compound; symmetry; case; method; remark; result; measured
Ca2ZnCd3Ga2Al2; C2; -; DFT-PBEsol; -; "density of electronic states g(E) within roughly 0.4 eV on either side of the Fermi level 0.347 states/eV per atom; polycrystalline shear modulus in the Voigt-Reuss-Hill approximation 29.70 GPa; modulus of elasticity (Hill average) 76.53 GPa; highest Γ-point phonon frequency of the simulation cell 264.7 cm^-1; mixing enthalpy with respect to Imm2 CaZn2GaAl and Imm2 CaCd2GaAl 5.389 meV atom⁻¹; Poisson's ratio (Hill) 0.288"; -
IrAg5; #65; -; DFT-HSE06; without LO-TO splitting; highest Γ-point phonon frequency 176 cm^-1; -
Ba4PtP; P2/m; -; DFT-r2SCAN; -; theoretical VBM–CBM gap 0.00 eV; -
HfNb2C2; Immm; -; DFT-PBEsol; without LO-TO splitting; highest Γ-point phonon frequency 643 cm^-1; -
chalcopyrite LiInSe2; #122; -; DFT-PBEsol; -; formation energy per atom -0.84 eV/atom; -
InGa3N3As; #8; -; DFT-PBEsol; -; bulk modulus 121 GPa; -
MgHg3RhNi; #12; at 4 GPa; MACE-MPA-0 (machine-learned potential); -; V/N 19.9 Å^3/atom; -
alpha-Sb2Te3; -; -; r2SCAN0+SOC; -; theoretical minimum direct band gap 0.514 eV; -
Zn2CdGe3As6; C2; -; optB88-vdW; -; formation energy per atom -0.06 eV/atom; -
Cs2Na3LiAs2; #6; -; DFT-HSE06; -; formation energy per atom -0.46 eV/atom; -
SO2; #41; -; r2SCAN+rVV10; -; V/N 16.5 Å^3/atom; volume 18.45 Å³/atom (143 K, diffraction)
La2TeSeH2; P-6m2; -; DFT-r2SCAN; -; V/N 21.5 Å^3/atom; -